Simulation summary

crystal	space group	case	theory	remark	result	experiment
TaNiSi2	I4/mmm	at 7.5 GPa	DFT-r2SCAN	-	DOS within ~0.2 eV of E_F 0.660 states/eV per atom; average v_F 3.351 10⁵ m/s	-
ScIn2GaO6	R3	+1.5% biaxial strain in the (10-10) plane	RPBE	-	calculated smallest direct gap 2.585 eV	-
Li2GeMoO6	R-3	+1.5% shear strain between [11-20] and [1-100]	HSE06@PBE	-	calculated smallest direct gap 4.362 eV	-
CoRhS2Br2	-	two-dimensional (2D) nanosheet	DFT (LDA)	-	calculated band gap 0.0 eV	-
Ta3Al5	Pmmm	-	DFT-PBEsol	-	atomic volume 16 Å³ per atom	-
Nb2CPb	P63/mmc	-	PET-OMat-S (machine-learned potential)	-	atomic volume 17 Å³ per atom	-
ZrTi2	P6/mmm	-	EAM (force field)	without LO-TO splitting	highest Γ-point phonon frequency 273 cm⁻¹	-
CdHg2Te3	Imm2	-3% biaxial strain in the (010) plane	Stillinger-Weber (force field)	-	atomic volume 33 Å³ per atom	-
NaMoSe3	Pm-3m	-	PET-MAD-S 1.6 (machine-learned potential)	-	atomic volume 25 Å³ per atom	-
TaNb3O8	Pmmm	+1.5% biaxial strain in the (001) plane	r2SCAN+rVV10	-	DOS within ~0.4 eV of E_F 0.460 states/eV per atom	-
Al2InGaO6	P-6m2	on the lattice of Sc2InGaO6	DFT-PBEsol	-	average distance from each atom to its closest neighbor 2.037 angstrom; average nearest-neighbor distance at the 6-coordinate Al site 2.144 angstrom	-
Al8Te3Se3S2	Pm	-	rSCAN	-	electron band mass 0.57 m_e	-
Ag6AlBi	Pmm2	on the lattice of Ag6InBi	DFT-PBEsol	-	DOS within ~0.2 eV of E_F 0.319 states/eV per atom	-
Pb2SSe	R-3m	+0.5% biaxial strain in the (0001) plane	DFT-r2SCAN	-	strain-induced change in total energy 0.319 meV atom⁻¹; avg. in-plane stress (+ = tension) 0.392 GPa	-
PtAuNiAl	Pmmm	at 9 GPa	DFT-PBEsol	-	atomic volume 13 Å³ per atom	-
LaLuCu2O4	C2/m	-	DFT-PBE	-	electron band mass 0.72 m_e	-
V3Ge	Pm-3m	-	DFT-PBE	doubtful	average v_F 2.059 10⁵ m/s	-
Ti5Al2C3 MAX phase	-	+1% uniaxial strain along [1-100]	CHGNet 0.3.0 (machine-learned potential)	-	atomic volume 13 Å³ per atom	-
Ta2Nb2Mo2C3	C2/m	+1.5% biaxial strain in the (001) plane	DFT-PBEsol	-	calculated band gap 0.0 eV	-
Pb2SnI6	P3m1	+1.5% biaxial strain in the (0001) plane	PBE0@PBE	-	calculated band gap 3.3 eV	-
FeCoB	Fmmm	-	PET-OMat-S (machine-learned potential)	-	atomic volume 9 Å³ per atom	-
VAsO5	Pmn21	-2.25% biaxial strain in the (001) plane	PBE+D3(BJ)	-	length of lattice vector a 3.515 angstrom; length of lattice vector b 4.568 angstrom; cell length c 11.18 angstrom; calculated density 3.808 g/cm^3; average distance from each atom to its closest neighbor 1.712 angstrom; shortest O–neighbor distance in the first coordination shell 1.585 angstrom	-
KScCd2F8	Cm	-1.5% uniaxial strain along [010]	DFT-PBE	-	largest Sc–ligand distance in the first coordination shell 2.068 angstrom	-
AlBP2	Pmm2	-	HSE06@PBE	-	calculated smallest direct gap 1.160 eV	-
WMoS2Se2	P3m1	at 0.5 GPa	PBE0@PBE	-	calculated smallest direct gap 2.524 eV	WMoS2Se2 (alloy, P63/mmc): optical gap 1.74 eV (nanostructure, UV-Vis absorbance)
AlB2-type ThNi2	-	-	DFT-PBEsol	-	single-crystal elastic constant C44 20.00 GPa	-
InGa3Al2Sb6	Cm	-1.6% uniaxial strain along [010]	DFT-PBEsol	-	strain-induced change in total energy 1.890 meV atom⁻¹; uniaxial stress (tension positive) -1.244 GPa	-
In2AlBZrO6	R3m	-	DFT-PBE	-	calculated band gap 2.5 eV	-
Mg4GeBr4	P-43m	-	DFT-PBEsol	-	heat of formation -0.8 eV/atom	-
Cd2SnMgO4	Pmm2	-0.8% biaxial strain in the (001) plane	DFT-PBE	-	length of lattice vector a 3.549 angstrom; length of lattice vector b 7.409 angstrom; cell length c 4.974 angstrom; calculated density 5.482 g/cm^3; average distance from each atom to its closest neighbor 2.086 angstrom; shortest Sn–neighbor distance in the first coordination shell 2.183 angstrom	-
Y6ScAlN8	P2/m	-	DFT-HSE06	-	calculated smallest direct gap 1.162 eV	-
O1-NiO2	-	-1.5% biaxial strain in the (0001) plane	PET-OMAD-S+D3(BJ) (machine-learned potential)	-	strain-induced change in total energy 5.744 meV atom⁻¹; avg. in-plane stress (+ = tension) -6.477 GPa	-